Computed values

| Formula | Space group | System | Method | Calculated bandgap [eV] | measured |
|---|---|---|---|---|---|
| Hf8Zr7SbO32 | Cmm2 | - | r2SCAN | 2.6 | - |
| Ni6CdSnN2 | Fm-3m | - | r2SCAN | 0.0 | - |
| NiIrP6 | Pn-3 | - | r2SCAN | 0.0 | - |
| In5As3P2 | C2 | - | HSE06 | 0.7 | In5As3P2 (alloy, F-43m): band gap 0.79 eV (film, 77 K, photoluminescence) |
| MgIn2Se4 | I-4 | - | HSE06 | 2.3 | - |
| BiCu15CdZn8Ge7S32 | P1 | - | r²SCANh | 1.4 | - |
| Zn3B7As2N7 | P3 | - | HSE06 | 3.5 | - |
| Hg3Zn2Be5Te10 | C222 | start: HSE06 | G0W0@HSE06 with spin-orbit coupling | 2.2 | - |
| CdCl2 | P-3m1 | - | HSE06 | 5.0 | CdCl2 (R-3m): band gap 6.4 eV (single crystal, near-normal-incidence reflectance) |
| Cs8LaIr7O24 | R-3m | - | HSE06 | 1.2 | - |
| Li3BiSn2O8 | P43212 | - | HSE06 | 3.3 | - |
| Li8Ti18N27 | P-31m | - | r2SCAN | 0.0 | - |
| Ba4Fe6O12Se | I-43m | - | r²SCAN+U+rVV10 | 2.7 | - |
| La3AlC | Pm-3m | - | r²SCAN+rVV10 | 0.0 | - |
| CrTa6O16 | Pm | - | HSE06 | 1.9 | - |
| NiAs-type MgPo | - | - | r²SCAN+rVV10 | 0.9 | - |